Computed values

At the r²SCAN level, orthorhombic Ga3AlPAs3 (Pmm2, orthorhombic) (under biaxial strain of +3% in the (001) plane) shows a minimum optical phonon frequency ω_min at the Γ point (imaginary modes negative) of 74.71 cm⁻¹.
At the r²SCAN level, hexagonal MnO (P6_3mc, hexagonal) (remark: not the ground state) shows a cell volume per atom of 14 Å³ per atom. When MnO (Fm-3m) is measured, the volume is 10.97 Å³/atom (diffraction).
According to GGA-PBEsol, rhombohedral Li2HfWO6 (R-3, rhombohedral) has an enthalpy of formation of -2.6 eV per atom.
At the GGA-PBEsol level, cubic HfRuCoAl (F-43m, cubic) (constrained to the HfRuIrAl lattice) shows a density of states within about 0.2 eV of the Fermi energy of 0.125 states/eV per atom and a maximum site-projected spin moment of 0.000 μB.
At the PET-MAD-S 1.6 (machine-learned potential) level, orthorhombic Pb2MgSSe2 (Imm2, orthorhombic) shows a cell volume per atom of 26 Å³ per atom.
According to GGA-PBEsol, orthorhombic Rb4Br2IClF4 (Amm2, orthorhombic) (remark: doubtful) has a directionally averaged hole effective mass (harmonic mean) of 2.146 m_e.
At the LDA level, TaNiCu2 (P4mm) shows a calculated band-gap energy of 0.0 eV.
At the PET-MAD-S 1.6 (machine-learned potential) level, cubic ScTaMo4 (F-43m, cubic) shows a v_L (polycrystal) of 5.037 km/s, a v_t (polycrystal) of 2.621 km/s and a Debye characteristic temperature from elastic data of 337.6 K.